## monoclinic Ra$_3$Sn$_2$S$_7$ (space group P2$_1$/c)
r2SCAN+rVV10 results
formation energy: -1.51 eV per atom

## cubic Sc$_6$Ir$_7$Ga$_{16}$ (space group Fm$\bar{3}$m)
r2SCAN meta-GGA results
formation energy: -0.70 eV per atom

## CuPt-ordered GaAs$_{0.5}$P$_{0.5}$
HSE06 hybrid DFT results
formation energy: -0.47 eV per atom

## beta-PbO (space group Pbcm)
optB86b-vdW results
formation energy: -1.19 eV per atom
measured: formation enthalpy = -217.3 kJ/mol (massicot (yellow), 298.15 K)

## orthorhombic Y$_2$Co$_2$Ga (space group Immm)
r2SCAN meta-GGA results
formation energy: -0.32 eV per atom

## Mg5Au2Cd4 (space group C2/m)
r2SCAN meta-GGA results
formation energy: -0.28 eV per atom

## tetragonal Ag$_2$BeSnTe$_4$ (space group I$\bar{4}$)
r2SCAN+rVV10 results
formation energy: -0.21 eV per atom

## orthorhombic LiGaS$_2$ (space group Pna2$_1$)
r2SCAN+rVV10 results
formation energy: -1.19 eV per atom

## tetragonal SrHg$_2$In$_2$ (space group I4/mmm)
r2SCAN+rVV10 results
formation energy: -0.44 eV per atom

## orthorhombic Co$_2$(AsO$_4$)(OH) (space group Pnnm)
r2SCAN+U results
formation energy: -1.39 eV per atom

## orthorhombic MgPd$_2$In$_3$ (space group Cmcm)
r2SCAN meta-GGA results
formation energy: -0.51 eV per atom

## orthorhombic Cd$_2$GeO$_4$ (space group Pnma)
r2SCAN+rVV10 results
formation energy: -1.52 eV per atom

## hexagonal Pd$_2$Si (space group P$\bar{6}$2m)
r2SCAN meta-GGA results
formation energy: -0.68 eV per atom
measured: formation enthalpy = -240 kJ/mol (298 K)

## tetragonal V$_2$Si (space group I4/mcm)
r2SCAN meta-GGA results
formation energy: -0.47 eV per atom

## tetragonal Ga$_4$SnSb$_2$Te (space group I$\bar{4}$2m)
HSE06 hybrid DFT results
formation energy: -0.23 eV per atom

## orthorhombic BaCu$_3$Ga$_2$ (space group Cmcm)
r2SCAN meta-GGA results
formation energy: -0.25 eV per atom

## cubic Tb$_3$Fe$_5$O$_{12}$ (space group Ia$\bar{3}$d)
r2SCAN+U results
formation energy: -2.60 eV per atom

## orthorhombic HfTaMn (space group Imma)
r2SCAN meta-GGA results
formation energy: -0.06 eV per atom

## Ta2TcOs (space group Fm-3m)
r2SCAN meta-GGA results
formation energy: -0.49 eV per atom

## monoclinic ScMg$_{15}$Cu$_{16}$As$_{16}$ (space group Pm), nonmagnetic calculation
r2SCAN meta-GGA results
formation energy: -0.44 eV per atom

## orthorhombic CaAg$_5$In (space group Pnma)
r2SCAN meta-GGA results
formation energy: -0.19 eV per atom

## rhombohedral Dy$_6$MoO$_{12}$ (space group R$\bar{3}$)
r2SCAN meta-GGA results
formation energy: -3.59 eV per atom

## GdGa2 (space group P6/mmm)
r2SCAN meta-GGA results
formation energy: -0.74 eV per atom
measured: formation enthalpy = -218.4 kJ/mol (high-temperature direct synthesis calorimetry)

## orthorhombic ScHf$_2$Sb (space group Cmcm)
r2SCAN meta-GGA results
formation energy: -0.60 eV per atom